Calculations on ordered Ge0.75Si0.25 (#115) with PET-OMAD-S (machine-learned potential) (remark: without LO-TO splitting) yield a maximum zone-center phonon frequency (no LO-TO splitting) of 385 cm-1.
With PBEsol, we obtain for Al2CuRh (#156) (remark: without LO-TO splitting) a maximum zone-center phonon frequency (no LO-TO splitting) of 372 cm-1.
With PET-OMAD-S (machine-learned potential), we obtain for NbTa2TiC4 (#119) (remark: without LO-TO splitting) a maximum zone-center phonon frequency (no LO-TO splitting) of 658 cm-1.
Calculations on Al2InP3 (#156) with PBEsol (remark: without LO-TO splitting) yield a maximum zone-center phonon frequency (no LO-TO splitting) of 437 cm-1.
With SevenNet-0 (machine-learned potential), we obtain for Ni3Mg2N (#166) (remark: without LO-TO splitting) a maximum zone-center phonon frequency (no LO-TO splitting) of 423 cm-1.
With PBEsol, we obtain for rock-salt NiH (remark: without LO-TO splitting) a maximum zone-center phonon frequency (no LO-TO splitting) of 611 cm-1.
Calculations on CdZnTe2 (P3m1) with PBEsol (remark: without LO-TO splitting) yield a maximum zone-center phonon frequency (no LO-TO splitting) of 175 cm-1.
Calculations on Rh2CuAl (P4/mmm) with PBEsol (remark: without LO-TO splitting) yield a maximum zone-center phonon frequency (no LO-TO splitting) of 319 cm-1.
With PBEsol, we obtain for wurtzite ZnS (+1% uniaxial deformation along [0001], cell otherwise fixed) (remark: without LO-TO splitting) a maximum zone-center phonon frequency (no LO-TO splitting) of 332 cm-1. As measured, unstrained ZnS (F-43m) has a highest zone-centre phonon of 277.5 cm⁻¹ (16 K, Raman scattering).
With PBEsol, we obtain for BaZn2Si2 (I4/mmm) (remark: without LO-TO splitting) a maximum zone-center phonon frequency (no LO-TO splitting) of 385 cm-1.
With PBEsol, we obtain for B2 RuTi (#221) (+2% (110) biaxial strain) (remark: without LO-TO splitting) a maximum zone-center phonon frequency (no LO-TO splitting) of 227 cm-1.
With PBEsol, we obtain for rock-salt AgCl (#225) (remark: without LO-TO splitting) a maximum zone-center phonon frequency (no LO-TO splitting) of 117 cm-1. When AgCl (Fm-3m) is measured, the highest zone-centre phonon is 105 cm⁻¹ (290 K, far-infrared reflection).